{"compound": "tetragonal rutile VO2", "system": "at 6 GPa", "lab value": "VO2 (P42/mnm) at ambient pressure: volume = 9.77 Å³/atom (diffraction)", "method": "AM05", "volume [Å³ per atom]": 9.4}
{"compound": "Al5PAs4", "space_group": "R3m", "system": "+1% biaxial strain in the (0001) plane", "method": "revTPSS", "electron effective mass [electron masses]": 0.31}
{"compound": "KRbAs2F12", "space_group": "P-1, no. 2", "system": "lattice fixed to that of CsKAs2F12", "method": "AM05", "electron effective mass [electron masses]": 0.93}
{"compound": "hexagonal CdSe", "lab value": "bulk modulus = 53 GPa", "method": "PET-MAD-S 1.6 (machine-learned potential)", "bulk modulus [GPa]": 48}
{"compound": "Hf2SSe3", "space_group": "P3m1, no. 156", "method": "PBE+D3(BJ)", "formation energy [eV per atom]": -1.43}
{"compound": "AlGa2NAs2", "space_group": "I-4m2, no. 119", "method": "PET-OMAD-S (machine-learned potential)", "shear modulus (Hill average) [GPa]": 42.24, "Young's modulus (Hill average) [GPa]": 109.3, "elastic constant C11 [GPa]": 153.7, "elastic constant C12 [GPa]": 43.61, "elastic constant C13 [GPa]": 70.59, "elastic constant C33 [GPa]": 120.6}
{"compound": "GeSSe", "space_group": "P3m1, no. 156", "method": "PET-MAD-S 1.6+D3(BJ) (machine-learned potential)", "formation energy [eV per atom]": -0.26}
{"compound": "SrC2-II", "space_group": "C2/c, no. 15", "lab value": "SrC2 (I4/mmm): highest zone-centre phonon = 1850 cm⁻¹ (powder)", "method": "RPBE", "remark": "without LO-TO splitting", "highest zone-center phonon [cm⁻¹]": 1855}